DFT results

compound & space group & case & method & remark & result & measured \\
\hline
(11-20) hexagonal CaAuSb surface & P6_3mc, no. 186 & 4.6 Å slab & AM05 & - & EA 3.05 eV & - \\
cubic CaPt4Ag & F-43m, no. 216 & indium dopant on a silver site (In_Ag), substituted fraction x = 1/8 & r²SCAN & - & unit-cell parameter a 7.544 Å; mean distance between the dopant and its 16 nearest neighbours 3.167 Å; volumetric strain based on volume per atom 0.298 % & - \\
(001) monoclinic TiTaO4 surface & P2/c, no. 13 & 10.0 Å slab & HSE & doubtful: it includes the strain energy of another functional's geometry & surface energy per unit area 1.37 J/m² & - \\
(101) tetragonal Hf5SnSb2 surface & I4/mcm, no. 140 & 12.5 Å slab & SevenNet-l3i5 (machine-learned potential) & - & surface energy per unit area 0.98 J/m² & - \\
theta-alumina & - & chromium dopant on an aluminum site (Cr_Al) (6-fold site), substituted fraction x = 1/12 & r²SCAN & - & net spin magnetization integrated over the cell 3 Bohr magnetons & - \\
cubic Cu3AsS4 & P-43m, no. 215 & - & GGA-PBEsol & - & mean atomic volume 18.0 Å^3/atom & Cu3AsS4 (Pmn21): volume 18.27 Å³/atom (diffraction) \\
tetragonal ScZr4N4 & I4/m, no. 87 & - & r²SCAN & - & E_form -1.80 eV per atom & - \\
(10-11) trigonal BaBi2O6 surface & P-31m, no. 162 & 14.8 Å slab & HSE & - & valence band maximum below the vacuum level 7.82 eV & - \\
rhombohedral Ga6AlN3P4 & R3m, no. 160 & neutral nitrogen on the phosphorus site (N_P) (site 2 of 4), relative to the pure elements, supercell of 56 atoms & PET-OMAD-S (machine-learned potential) & - & defect formation enthalpy ΔHf -0.27 eV & - \\
Ca4SnP & P4/mmm & (101) surface, 4.1 Å film & GGA-PBEsol & - & N(E) within ~0.2 eV of EF 0.780 states/eV per atom & - \\
RuIr3Co & C2/m & (001) surface, 10.1 Å film & r²SCAN & doubtful & surface energy per unit area 3.03 J/m² & - \\
(100) orthorhombic barium sulfate surface & Pnma, no. 62 & 4.4 Å slab & GGA-PBEsol & - & surface energy per unit area 0.38 J/m² & - \\
orthorhombic Mn2IrO4 & Cmmm, no. 65 & - & vdW-DF-cx & - & mean atomic volume 11.0 Å^3/atom & - \\
hexagonal CaCu2Al & P6_3/mmc, no. 194 & - & r2SCAN+D3(BJ)-ATM & - & mean atomic volume 18.8 Å^3/atom & - \\
Zr2NiZn3 & - & (10-10) slab, thickness t ≈ 9 Å (ordered-cell indices), Ag substitution at the outermost Zn sites & BEEF-vdW & - & net magnetization 0.19 μB per atom & - \\
monoclinic Y3Zn11 & C2/m, no. 12 & - & MS-B86bl & - & N(E) within ~0.4 eV of EF 0.450 states/eV per atom & - \\
trigonal Ti5Cu3Al2 & P3m1, no. 156 & neutral copper vacancy defect (v_Cu) (site 3 of 3), relative to the pure elements, supercell of 40 atoms & r2SCAN+D3(BJ) & doubtful: it includes the strain energy of another functional's geometry & defect formation enthalpy ΔHf 1.45 eV & - \\
trigonal Hf6FeTe2 & P31m, no. 157 & chlorine dopant on a tellurium site (Cl_Te), substituted fraction x = 1/6 & GGA-PBEsol & - & energy of substitution 1.36 eV & - \\
orthorhombic SrPd12 & Immm, no. 71 & cadmium dopant on a palladium site (Cd_Pd) (site 2 of 3), substituted fraction x = 1/24 & optB88-vdW & doubtful: it includes the strain energy of another functional's geometry & energy of substitution -1.19 eV & - \\
L12 AgCu3 & - & neutral silver vacancy defect (v_Ag), supercell size: 32 atoms & WC & - & N(E) within ~0.4 eV of EF 0.306 states/eV per atom & - \\
InHS & P-1 & As substituting for S, 1 in 8 & r2SCAN+D3(BJ) & - & net spin magnetization integrated over the cell 1 Bohr magnetons; maximum local spin moment 0.311 Bohr magnetons & - \\
(11-20) rhombohedral MgScS2 surface & R-3m, no. 166 & 9.0 Å slab & r2SCAN+rVV10 & - & work function Φ 3.03 eV & - \\
(100) tetragonal TiPtNiZn surface & I-4m2, no. 119 & 3.8 Å slab & GGA-PBEsol & - & surface energy per unit area 2.14 J/m² & - \\
Nb2Ni & I4/mcm & - & r²SCAN & - & E_form -0.17 eV per atom & - \\